## Cd3Se2Te [Immm, orthorhombic]
WC results
cell volume per atom: 24.3 Å³/atom

## InS [Fm-3m, cubic]
PET-OMAD-S (machine-learned potential) results
cell volume per atom: 22.0 Å³/atom
measured: InS (Pnnm): volume = 23.29 Å³/atom (diffraction)

## InSn [Cmme, orthorhombic]
PBE results
cell volume per atom: 28.0 Å³/atom

## BiSbTe3 [R3m, rhombohedral], at 6 GPa
PET-MAD-S 1.6 (machine-learned potential) results
cell volume per atom: 29.4 Å³/atom

## Cu2AlGaO4 [P-3m1, trigonal]
r2SCAN results
cell volume per atom: 10.4 Å³/atom

## Ti2SiGeO8 [Immm, orthorhombic], +1% biaxial strain in the (001) plane
PBEsol results
cell volume per atom: 9.7 Å³/atom

## Zn2Ga2O5 [P6_3/mmc, hexagonal]
PBEsol results
cell volume per atom: 10.9 Å³/atom

## ZrTiS4 [P21]
SevenNet-0 (machine-learned potential) results
cell volume per atom: 19.0 Å³/atom

## Ag9InSn2 [P-6m2, hexagonal], -2.4% biaxial strain in the (11-20) plane
PBE results
cell volume per atom: 19.7 Å³/atom

## MgZn2O3 [R3, rhombohedral], +0.8% biaxial strain in the (0001) plane
MACE-MPA-0 (machine-learned potential) results
cell volume per atom: 12.4 Å³/atom

## HfWSn2O8 [Pmmm, orthorhombic]
PBEsol results
cell volume per atom: 12.3 Å³/atom

## ScAlN2 [I4_1/amd, tetragonal]
PBE results
cell volume per atom: 10.1 Å³/atom

## β-Si3N4
non-SCC DFTB (tight binding) results
cell volume per atom: 10.5 Å³/atom
measured: volume = 10.40 Å³/atom (295 K, diffraction)

## WGeSi [Cm, monoclinic], -1.5% uniaxial strain along [010]
PBEsol results
cell volume per atom: 14.1 Å³/atom

## SnSi2CGe2 [P3m1, trigonal], at 2 GPa
LDA results
cell volume per atom: 17.1 Å³/atom

## ZnCd3S4 [P-43m, cubic], P-42m order
Stillinger-Weber (force field) results
cell volume per atom: 23.5 Å³/atom

## AuMg [P6_3/mmc, hexagonal]
PET-OMat-S (machine-learned potential) results
cell volume per atom: 21.4 Å³/atom
measured: AuMg (Pm-3m): volume = 17.48 Å³/atom (diffraction)

## SrAl2HfO6 [R32]
PBE results
cell volume per atom: 10.5 Å³/atom

## HgZn5Se6 [Pm, monoclinic]
LDA results
cell volume per atom: 23.3 Å³/atom

## Li2TaNbO6 [R-3, rhombohedral], +0.8% uniaxial strain along [0001]
LDA results
cell volume per atom: 10.3 Å³/atom

## Pt3PdGe2Si2 [Pm, monoclinic]
PBEsol results
cell volume per atom: 15.4 Å³/atom

## MnGa2PbO6 [R-3], at 3 GPa
PET-OMat-S (machine-learned potential) results
cell volume per atom: 12.1 Å³/atom

## orthorhombic ZnSnN2 [Pna21]
PET-OMAD-S (machine-learned potential) results
cell volume per atom: 13.4 Å³/atom

## face-centered cubic W
GFN1-xTB (tight binding) results
cell volume per atom: 16.9 Å³/atom
measured: W (Im-3m): volume = 15.85 Å³/atom (298 K, diffraction)